Simulation summary

* Zr2SrBaO6 (P4/mmm), biaxial ε_∥ = -0.75%, (001) plane: PBEsol volume 14.2 Å^3/atom
* In2GaAlN4 (Cm): PBE volume 13.6 Å^3/atom
* Li5AgTe3 (P-62m): PET-OMAD-S (machine-learned potential) volume 24.3 Å^3/atom
* TiHf2C2N (I4mm): PBE volume 11.6 Å^3/atom
* MgZnO2 (P-4m2), -1% biaxial strain in the (001) plane: SevenNet-l3i5 (machine-learned potential) volume 12.3 Å^3/atom
* β-molybdenum digermanide: PBE volume 15.3 Å^3/atom; vs observed: MoGe2 (Pnma): volume = 15.65 Å³/atom (diffraction)
* ZnCu2Ni (P4/mmm), +0.8% uniaxial strain parallel to [110]: PBE volume 12.1 Å^3/atom; vs observed: unstrained ZnCu2Ni (P4/mmm): volume = 12.01 Å³/atom (diffraction)
* Pb2CdBa (Amm2): SevenNet-0 (machine-learned potential) (remark: doubtful: it relaxed to a cell whose proportions differ from the given one's by over 8%) volume 37.3 Å^3/atom
* NbTa2Si6 (C222), -1.2% uniaxial strain parallel to [010]: PBE volume 14.6 Å^3/atom
* TiZrN2 (P4/mmm), at 2 GPa: PBE volume 10.9 Å^3/atom
* Cd2PbI6 (R3m): PBE+D3(BJ) volume 37.3 Å^3/atom
* NaCd (Pmmn), -1.2% uniaxial strain along [100]: MACE-MPA-0 (machine-learned potential) (remark: doubtful: it relaxed to a cell whose proportions differ from the given one's by over 8%) volume 26.5 Å^3/atom
* Co7Fe (Fmmm), biaxial ε_∥ = -1%, (010) plane: MACE-MPA-0 (machine-learned potential) volume 11.0 Å^3/atom
* SbAlP2 (R3m): PBE volume 26.8 Å^3/atom
* GaInAsSb (Pmm2): PBEsol volume 28.4 Å^3/atom
* Al6P5As (P-4m2), at p = 3 GPa: PBE volume 20.6 Å^3/atom
* MnPtNi2 (Pmm2): SevenNet-0 (machine-learned potential) volume 12.5 Å^3/atom
* Al2PAs (R3m), at p = 1.5 GPa: PBEsol volume 21.3 Å^3/atom
* rock-salt AgCl (Fm-3m): LDA volume 19.1 Å^3/atom; vs observed: volume = 21.33 Å³/atom (diffraction)
* CdSnO2 (P4/nmm): LDA volume 16.1 Å^3/atom
* rock-salt aluminum nitride, biaxial ε_∥ = -1.6%, (111) plane: PBE+D4 volume 7.9 Å^3/atom; vs observed: unstrained AlN (P63mc): volume = 10.43 Å³/atom (diffraction)
* Si3CGe2 (P3m1), at p = 4 GPa: GFN1-xTB (tight binding) volume 18.1 Å^3/atom
* Ni3Pd3FeMn (Pmm2), +2.4% uniaxial strain parallel to [001]: PET-OMat-S (machine-learned potential) volume 13.2 Å^3/atom
* Ga4Sb3P (P-43m): PBE volume 27.4 Å^3/atom